Calculated properties

At the rVV10 level, Pb₂NbZrO₆ (P4/mmm, no. 123) shows a density of states within about 0.2 eV of the Fermi level of 0.464 states/eV per atom.

At the MACE-MPA-0 (machine-learned potential) level, Ta₃WC₄ (Pm-3m, no. 221) shows a bulk modulus of 397 GPa.

According to MACE-MPA-0 (machine-learned potential), EuO (R3m) (remark: not the ground state) has a volume of 20.7 Å³/atom. As measured, EuO (Fm-3m) has a volume of 17.01 Å³/atom (diffraction).

According to r2SCAN meta-GGA, Cd₃B₂Sn₃C₂ (P-6m2, no. 187) (+1.6% equibiaxial strain in (0001), other strain components zero) (remark: doubtful) has a density of states within about 0.2 eV of the Fermi level of 0.209 states/eV per atom.

According to r2SCAN meta-GGA, GeSi₂O₆ (C222, no. 21) (+1% uniaxial deformation along [100], cell otherwise fixed) has an energy relative to the unstrained cell of 0.914 meV/atom and a uniaxial stress, positive in tension of 2.018 GPa.

According to r2SCAN meta-GGA, HfNbAlC (P-3m1, no. 164) (-1.5% [0001] uniaxial strain) has a density of states within about 0.2 eV of the Fermi level of 0.317 states/eV per atom, an energy relative to the unstrained cell of 2.773 meV/atom and a uniaxial stress, positive in tension of -3.797 GPa.

According to SevenNet-l3i5 (machine-learned potential), CrMnTe₂ (P-3m1, no. 164) has a formation energy of -0.09 eV/atom.

At the DFT-LDA level, MnBiTe3 (C2/m) (remark: doubtful) shows a density of states within about 0.2 eV of the Fermi level of 0.267 states/eV per atom.

At the GFN1-xTB (tight binding) level, NiSi₂ (Fm-3m, no. 225) (+1.5% [001] uniaxial strain) shows a volume of 15.0 Å³/atom. In the lab, unstrained NiSi2 (Fm-3m) shows a volume of 13.17 Å³/atom (diffraction).

At the PBE+D3(BJ) level, hexagonal ZnSe shows a volume of 22.6 Å³/atom. Experimentally, it has a volume of 22.39 Å³/atom (diffraction).

At the DFT (PBEsol) level, an atomically thin sheet of CdMnCl₄ (biaxial in-plane strain ε = +2.4%) shows a mean distance to the nearest neighbour of 2.555 Å, a height between the outermost atoms of 2.744 Å, a shortest distance from Mn to its first shell of neighbours of 2.535 Å and a longest distance from Mn to its first shell of neighbours of 2.549 Å.

At the MACE-MPA-0 (machine-learned potential) level, ordered Zn₀.₇₅Hg₀.₂₅Se₀.₂₅S₀.₂₅Te₀.₅ (P3m1, no. 156) shows a bulk modulus of 43 GPa.

At the DFT-LDA level, SnSi₂Ge₃ (Imm2, no. 44) (remark: doubtful: it includes the strain energy of another functional's geometry) shows a formation energy of 0.04 eV/atom.

At the WC level, an atomically thin sheet of MnI₂ shows an electron effective mass of 0.95 m_e.

According to r2SCAN+SOC, Y₄AgHg₂Cd (R-3m, no. 166) (fixed Y₄AgHg₂In cell) has a theoretical band gap of 0.00 eV.

According to Tersoff (force field), ordered Ge₀.₆₂₅Si₀.₃₇₅ (P3m1, no. 156) (under biaxial strain of +1.5% in the (0001) plane) has a lowest optical phonon at the zone centre (negative if imaginary) of 77.27 cm⁻¹.

At the LDA+SOC level, zinc blende CdS (at 2 GPa) shows a hole mass (harmonic mean over directions) of 0.256 m_e. In the lab, CdS (wurtzite, P63mc) at ambient pressure shows a hole mass of 0.8 m_e.

According to PET-OMat-S (machine-learned potential), SrTiO₃ (Amm2, no. 38) has a volume of 12.4 Å³/atom. Measurements on SrTiO3 (Pm-3m) find a volume of 11.91 Å³/atom (diffraction).

According to DFT (PBEsol), TiTa2NbCo8 (P3m1) has a density of states within about 0.4 eV of the Fermi level of 1.397 states/eV per atom, a spin polarisation near the Fermi level of -7.63 % and a largest spin moment on one atom of 0.610 μB.

At the AM05 level, ordered PbSe₀.₅Te₀.₅ (R-3m, no. 166) (at 1 GPa) (remark: without LO-TO splitting) shows a highest zone-center phonon of 122 cm-1.

At the DFT (PBE) level, ZrVAl (Amm2, no. 38) shows a lattice constant a of 8.749 Å, a lattice constant b of 5.262 Å and a lattice constant c of 9.043 Å.

According to DFT (PBEsol), Y₂Zr₂O₇ (Fd-3m, no. 227) has a volume of 12.9 Å³/atom.

At the PET-OMat-S (machine-learned potential) level, Ga₃PAsSb (P3m1, no. 156) shows an elastic constant C44 of 32.06 GPa.

According to DFT (PBEsol), TiZr3O8 (P2/m) has a density of 5.139 g/cm³, a mean distance to the nearest neighbour of 2.033 Å, a lattice constant a of 4.776 Å, a lattice constant b of 3.179 Å, a lattice constant c of 9.568 Å and a β of the conventional cell of 90.39 °.